Computed values

KSnS3 (space group P-1), -1.5% biaxial strain in the (001) plane by RS-DDH => calculated band gap 2.9 eV
CdAlSbSe (space group R3m, no. 160) by PET-OMAD-S (machine-learned potential) => elastic constant C44 17.80 GPa, Poisson's ratio (Hill average) 0.318, longitudinal speed of sound in a polycrystal 3.954 km/s, transverse speed of sound in a polycrystal 2.042 km/s, elastic Debye temperature 222.9 K
Ca2SnGeSe4 (space group P2/m) by HSE06 => lowest optical phonon at the zone centre (negative if imaginary) -52.63 cm⁻¹
HfReSn2S8 (space group C2/m, no. 12) by HSE06 => lowest optical phonon at the zone centre (negative if imaginary) -64.06 cm⁻¹
BaCu2Se2 (space group I4_1/amd, no. 141) by PBEsol => mean electronic relative permittivity 6.573, long-wavelength refractive index (mean over directions) 2.564
KGdTe2 (space group R-3m) by PET-OMat-S (machine-learned potential) => volume 37 Å³ per atom [experiment: volume = 35.66 Å³/atom (diffraction)]
RhCu2Al4 (space group I4/mmm, no. 139) by MS1 => density of states within about 0.2 eV of the Fermi level 0.305 states/eV per atom
Sc3GaN4 (space group C2/m, no. 12), keeping the Sc3InN4 lattice by HSE06 => calculated smallest direct gap 2.333 eV
Mg3VO4 (space group Cmmm, no. 65) by HSE06 (remark: not the ground state) => volume 10 Å³ per atom
BeHF (space group I212121) by r2SCAN => volume 10 Å³ per atom
YAg3Ge (space group P4mm, no. 99) by PET-MAD-S 1.6 (machine-learned potential) => shear modulus (Hill average) 33.51 GPa, Young's modulus (Hill average) 88.40 GPa, elastic constant C11 118.2 GPa, elastic constant C12 69.62 GPa, elastic constant C13 59.59 GPa, elastic constant C33 119.6 GPa
Ru2Ga3 (space group I4/mmm, no. 139) by OFR2 => calculated band gap 0.0 eV